DFT results

We ran r2SCAN+rVV10 on MgFe(CO3)2 (space group R-3, No. 148) and found that its largest atomic moment is 3.45 μB, its magnetisation is 0.00 T and its lead of parallel spins over the best other order is -1 meV per magnetic atom.
We ran r2SCAN+rVV10 on MgRh2Sb (space group Fm-3m) and found that its largest atomic moment is 0.39 μB, its magnetisation is 0.15 T, its size of the spin polarisation at Fermi level is 0.00 % and its lead of parallel spins over the best other order is 11 meV per magnetic atom.
When Mn5B6 (space group Cmmm) is calculated with r2SCAN+rVV10, the largest atomic moment is 2.42 μB, the magnetisation is 1.46 T, the size of the spin polarisation at Fermi level is 24 % and the lead of parallel spins over the best other order is 8 meV per magnetic atom.
When TaVI6 (space group P-31m, No. 162) is calculated with r²SCAN (remark: the magnetic order is undecided), the largest atomic moment is 2.48 μB, the magnetisation is 0.00 T and the lead of parallel spins over the best other order is -1 meV per magnetic atom.
We ran r2SCAN+U on Fe7(BP4O16)(PO4)4 (space group P1, No. 1) (remark: the magnetic order is undecided) and found that its largest atomic moment is 3.87 μB, its magnetisation is 0.08 T and its lead of parallel spins over the best other order is -14 meV per magnetic atom.
We ran r²SCAN on Li5NiNb6O18 (space group P3, No. 143) (remark: the magnetic order is undecided) and found that its largest atomic moment is 1.49 μB, its magnetisation is 0.04 T, its size of the spin polarisation at Fermi level is 99 % and its lead of parallel spins over the best other order is 0.0 meV per magnetic atom.
We ran r²SCAN on FeCo4Ni8 (space group I4/m, No. 87) and found that its largest atomic moment is 3.12 μB, its magnetisation is 1.35 T, its size of the spin polarisation at Fermi level is 61 % and its lead of parallel spins over the best other order is 76 meV per magnetic atom.
When Y11MoF36 (space group P1, No. 1) is calculated with r²SCAN (remark: the magnetic order is undecided), the largest atomic moment is 1.76 μB, the magnetisation is 0.06 T and the lead of parallel spins over the best other order is 0.0 meV per magnetic atom.
When Ba24RhSn7O40 (space group I-4) is calculated with r²SCAN (remark: the magnetic order is undecided), the largest atomic moment is 0.44 μB, the magnetisation is 0.01 T and the lead of parallel spins over the best other order is 0.0 meV per magnetic atom.
When La5Mo2O12 (space group C2/m, No. 12) is calculated with r2SCAN+rVV10 (remark: the magnetic order is undecided), the largest atomic moment is 0.20 μB, the magnetisation is 0.04 T and the lead of parallel spins over the best other order is 0.0 meV per magnetic atom.
We ran r²SCAN on V5Ge2B (space group I4/mcm, No. 140) and found that its largest atomic moment is 0.38 μB, its magnetisation is 0.00 T, its size of the spin polarisation at Fermi level is 0.00 % and its lead of parallel spins over the best other order is -6 meV per magnetic atom.
When Ba2FeUO6 (space group I4/mmm) is calculated with r2SCAN+U, the largest atomic moment is 3.42 μB, the magnetisation is 0.00 T and the lead of parallel spins over the best other order is -2 meV per magnetic atom.
We ran r²SCAN on Tc3Fe13 (space group Amm2) and found that its largest atomic moment is 2.76 μB, its magnetisation is 1.96 T, its size of the spin polarisation at Fermi level is 20 % and its lead of parallel spins over the best other order is 62 meV per magnetic atom.
When Cd16TcSi15N32 (space group P1, No. 1) is calculated with r²SCAN (remark: the magnetic order is undecided), the largest atomic moment is 0.50 μB, the magnetisation is 0.02 T and the lead of parallel spins over the best other order is 0.0 meV per magnetic atom.
When CaNi2Fe(PO4)3 (space group Imma, No. 74) is calculated with r2SCAN+U, the largest atomic moment is 4.01 μB, the magnetisation is 0.00 T and the lead of parallel spins over the best other order is -29 meV per magnetic atom.
When Y3CuGe3 (space group Imm2, No. 44) is calculated with r²SCAN, the largest atomic moment is 0.08 μB, the magnetisation is 0.05 T, the size of the spin polarisation at Fermi level is 19 % and the lead of parallel spins over the best other order is 5 meV per magnetic atom.
When Ag16Hg8CoSi7O32 (space group P1) is calculated with r²SCAN, the largest atomic moment is 2.84 μB, the magnetisation is 0.00 T and the lead of parallel spins over the best other order is -1 meV per magnetic atom.
When Nd10In3Te3 (space group P-62m) is calculated with r2SCAN+rVV10 (remark: 4f moments left out; the magnetic order is undecided), the largest atomic moment is 0.15 μB, the magnetisation is 0.01 T, the size of the spin polarisation at Fermi level is 4 % and the lead of parallel spins over the best other order is -2 meV per magnetic atom.
When Ga35CrN36 (space group Cm, No. 8) is calculated with r²SCAN (remark: the magnetic order is undecided), the largest atomic moment is 2.29 μB, the magnetisation is 0.04 T and the lead of parallel spins over the best other order is 0.0 meV per magnetic atom.
We ran r²SCAN on Y5Pb3 (space group P63/mcm) (remark: the magnetic order is undecided) and found that its largest atomic moment is 0.05 μB, its magnetisation is 0.02 T, its size of the spin polarisation at Fermi level is 2 % and its lead of parallel spins over the best other order is 0.0 meV per magnetic atom.
We ran r2SCAN+rVV10 on CuMnInSe3 (space group C2221) and found that its largest atomic moment is 4.21 μB, its magnetisation is 0.00 T and its lead of parallel spins over the best other order is -81 meV per magnetic atom.
When L10 FePd (space group P4/mmm, No. 123) is calculated with r²SCAN, the largest atomic moment is 3.27 μB, the magnetisation is 1.48 T, the size of the spin polarisation at Fermi level is 59 % and the lead of parallel spins over the best other order is 87 meV per magnetic atom. Experiment gives FePd (P4/mmm) an ordered moment of 3.01 μB (for Fe, extrapolated from room temperature to 0 K, by neutron diffraction). Experiment gives FePd (L1_0, P4/mmm) a saturation magnetisation of 1.382 T (298 K).
We ran r²SCAN on MnNi6Zn (space group Fm-3m, No. 225) and found that its largest atomic moment is 3.42 μB, its magnetisation is 0.85 T, its size of the spin polarisation at Fermi level is 31 % and its lead of parallel spins over the best other order is 57 meV per magnetic atom.
We ran r²SCAN on Tl-1212 TlSr2YCu2O7 and found that its largest atomic moment is 0.49 μB, its magnetisation is 0.00 T and its lead of parallel spins over the best other order is -60 meV per magnetic atom.